First-principles data

In the lab, Ba2H3Br (P-3m1) shows a volume of 21.56 Å³/atom (diffraction). With DFT-PBEsol, we obtain for trigonal Ba2H3Br in P-3m1 a cell volume per atom of 21 Å^3/atom. Calculations on Mn2Cu2N in P4/mmm with MACE-MPA-0 (machine-learned potential) yield a c44 of 78.10 GPa, a Poisson's ratio (Hill) of 0.335, an aggregate compressional wave velocity V_P of 5.167 km s⁻¹, a transverse sound velocity v_t of the polycrystalline aggregate of 2.572 km s⁻¹ and a Debye temperature (elastic) of 378.2 K. With BLYP, we obtain for triclinic Li2Al2SeS3 in P1 (P1 order with 58% unlike pairs) (remark: doubtful: it includes the strain energy of another functional's geometry) a total energy with respect to the C2-ordered phase of 75.74 meV atom⁻¹. With DFT-PBEsol, we obtain for tetragonal Fe6IrPdAl8 in I4/mmm an average DOS within approximately ±0.4 eV of the Fermi level of 0.853 states/eV per atom, a spin polarisation near the Fermi level of -48.48 %, a maximum atom-resolved spin moment of 0.797 Bohr magnetons and an orbital moment of the most magnetic element of 0.033 Bohr magnetons. Measurements on unstrained AgAlS2 (chalcopyrite, I-42d) find a density of 3.94 g/cm³. Measurements on unstrained AgAlS2 (P3m1) find a = 3.5, c = 6.84 Å (diffraction). Calculations on trigonal silver aluminum disulfide in P3m1 (+1% uniaxial strain along [11-20]) with DFT-HSE06 yield an a-axis length of 3.517 Å, a unit-cell edge length c of 6.841 Å, a mass density of 4.478 g/cm^3, an average nearest-neighbour interatomic distance of 2.405 Å, a shortest S–neighbor distance in the first coordination shell of 2.372 Å and a d_max from S to its first coordination shell of 2.748 Å. Calculations on Au3Ge in Pm-3m with DFT-PBEsol yield an E_f of 0.1 eV per atom. With DFT-PBEsol, we obtain for orthorhombic WAs in Pnma (on the lattice of WP) a bulk elastic modulus of 343 GPa. With SCAN+rVV10, we obtain for monoclinic C34H16 in P2_1/c (-2.25% biaxial strain in the (001) plane, other dimensions held) a directionally averaged hole effective mass (harmonic mean) of 2.603 m_e. Calculations on tetragonal Ti3Fe4Sn in P4/mmm with DFT-PBEsol (remark: doubtful: two programs disagree under PBEsol) yield a RI at 589 nm of 4.612, an absorption index k at 589 nm of 3.594 and an absorption index k at 193 nm of 2.412. Calculations on monoclinic Cs2Rb2AuBr2Cl in P2/m with DFT-HSE06 yield a theoretical minimum direct band gap of 4.139 eV. With DFT-r2SCAN, we obtain for monoclinic Mg2Ta3O8 in C2/m (on the lattice of Mg2V3O8) (remark: doubtful: a missing or small moment may come from starting with too little spin, or none) a theoretical band gap of 0.0 eV. Calculations on trigonal Cd2Hg4S5Se in P3m1 with DFT-HSE06 yield a theoretical minimum direct band gap of 0.707 eV.